{"formula": "lanthanum copper oxysulfide", "sg": "P4/nmm, no. 129", "case": "biaxially strained by -1% in the (001) plane", "experiment": "unstrained LaCuOS (tetragonal layered LaCuOS-type, P4/nmm): band gap 3.14 eV (powder, optical absorption edge)", "xc": "HSE06", "calculated smallest direct gap [eV]": 2.911}
{"formula": "lithium gallate", "sg": "P4/mmm, no. 123", "case": "ε_[001] = +1.6%, uniaxial", "experiment": "unstrained LiGaO2 (orthorhombic, Pna21): band gap 5.6 eV", "xc": "PBE+D3", "remark": "doubtful", "calculated smallest direct gap [eV]": 0.773}
{"formula": "tetragonal PTO", "sg": "P4mm, no. 99", "case": "+2.4% axial strain along [110] at fixed cross-section", "xc": "AM05", "remark": "doubtful: it relaxed to a cell whose proportions differ from the given one's by over 8%", "calculated smallest direct gap [eV]": 2.834}
{"formula": "Al1 Lu1 O8 Ta2", "sg": "P2, no. 3", "case": "in the LuScTa2O8 lattice", "xc": "PBE", "calculated smallest direct gap [eV]": 3.639}
{"formula": "wurtzite gallium nitride", "case": "ε_[1-100] = -1%, uniaxial", "experiment": "unstrained GaN (P63mc): band gap 3.44 eV (direct)", "xc": "PBE0@PBE", "calculated smallest direct gap [eV]": 3.850}
{"formula": "ordered Cd0.25Mg0.75S", "sg": "P3m1, no. 156", "xc": "PBE+D3", "calculated smallest direct gap [eV]": 2.182}
{"formula": "Ge1 N4 Si2", "sg": "Pm, no. 6", "xc": "B3LYP", "calculated smallest direct gap [eV]": 5.619}
{"formula": "HfGeSi4N8", "sg": "I-4", "xc": "PBE", "calculated smallest direct gap [eV]": 2.316}